Calculated properties

InGa2 (I4/mmm), +1% uniaxial strain along [100] | DFT-PBEsol | volume per atom: 20.5 Å³/atom
Xe (Fm-3m, No. 225) | SCAN+rVV10 | volume per atom: 58.4 Å³/atom
CdHg3STe3 (Amm2), +2% biaxial strain in the (001) plane | DFT-r2SCAN | volume per atom: 33.3 Å³/atom
Mg2LaBiO6 (R3, No. 146), R3 ordered phase, 50% dissimilar pairs | DFT-r2SCAN | volume per atom: 12.8 Å³/atom
Ti3V3MoMn (R-3, No. 148) | MACE-MPA-0 (machine-learned potential) | volume per atom: 14.5 Å³/atom
BaRuN3 (C2/m, No. 12) | DFT-PBEsol | volume per atom: 19.2 Å³/atom
K2PbHfSe4 (P2/m, No. 10) | SCAN+rVV10 | volume per atom: 28.3 Å³/atom
Cu2Al5 (R-3m, No. 166), -1.6% biaxial strain parallel to (0001) | EAM (force field) | volume per atom: 15.2 Å³/atom
ZnH2 (P42/mnm) | DFT-PBEsol | volume per atom: 8.4 Å³/atom
TiCoNi2 (P4/mmm), +2% biaxial strain in the (001) plane | LAK (remark: doubtful) | volume per atom: 12.4 Å³/atom
MgHg4S2Se3 (R3m, No. 160), -1.5% biaxial strain parallel to (0001) | DFT-PBEsol | volume per atom: 26.5 Å³/atom
NaHTe (P2_1/m, No. 11) | BEEF-vdW | volume per atom: 24.9 Å³/atom
Na2PtS2 (Immm, No. 71), under uniaxial strain of +1.6% in the [010] direction | DFT-r2SCAN | volume per atom: 20.0 Å³/atom
Ag3AsSe3 (R3c, No. 161), +0.75% biaxial strain parallel to (0001) | PET-MAD-S 1.6 (machine-learned potential) | volume per atom: 24.0 Å³/atom; vs experiment: unstrained Ag3AsSe3 (R3c): volume 23.06 Å³/atom (diffraction)
MnNi5Ga4 (P4/mmm) | SevenNet-0 (machine-learned potential) (remark: doubtful: it relaxed to a cell whose proportions differ from the given one's by over 8%) | volume per atom: 12.5 Å³/atom
Mn2Li5Ga (Pbam, No. 55) | DFT-PBEsol | volume per atom: 15.3 Å³/atom
Mo4SeTe7 (P3m1), -1.2% biaxial strain in the (0001) plane | rev-vdW-DF2 | volume per atom: 24.5 Å³/atom
In6N4PAs (P3m1, No. 156), P = 2 GPa | DFT-PBEsol | volume per atom: 18.4 Å³/atom
K2PbCd2Te4 (C2/m), -1% uniaxial strain along [100] | DFT-PBEsol | volume per atom: 34.0 Å³/atom
BaNa2GeSSe3 (Cm, No. 8), +1% biaxial strain parallel to (001) | DFT-HSE06 | volume per atom: 27.8 Å³/atom
La2GaAl2Ge (P-6m2) | DFT-r2SCAN | volume per atom: 24.1 Å³/atom
Co3Pt (I4/mmm, No. 139), under uniaxial strain of -1.5% in the [001] direction | MEAM (force field) | volume per atom: 12.5 Å³/atom
Cu4GeSb3 (Pm-3m, No. 221) | DFT-PBEsol | volume per atom: 18.3 Å³/atom
Mo2GaC MAX phase | PET-OMAD-S (machine-learned potential) | volume per atom: 13.0 Å³/atom
Pd5Ag (C2/m, No. 12) | PET-OMat-S (machine-learned potential) | volume per atom: 15.7 Å³/atom
HfVSb (I4/mmm, No. 139), +1% biaxial strain parallel to (110) | DFT-r2SCAN | volume per atom: 19.5 Å³/atom
FeIn4 (Im-3m) | MS0 | volume per atom: 22.3 Å³/atom
K2Sb2SSe3 (P1, No. 1), P = 6 GPa | SevenNet-l3i5 (machine-learned potential) | volume per atom: 25.2 Å³/atom
Sn2Ge2SSe3 (I4/mmm), at 2 GPa | DFT-PBEsol | volume per atom: 22.7 Å³/atom
B8 BaO | DFT-r2SCAN | volume per atom: 20.5 Å³/atom
SbS2 (C2/m, No. 12), -3% biaxial strain parallel to (001) | rev-vdW-DF2 | volume per atom: 23.0 Å³/atom
Rh2ZnAuBi8 (I4/mmm, No. 139) | DFT-r2SCAN | volume per atom: 26.7 Å³/atom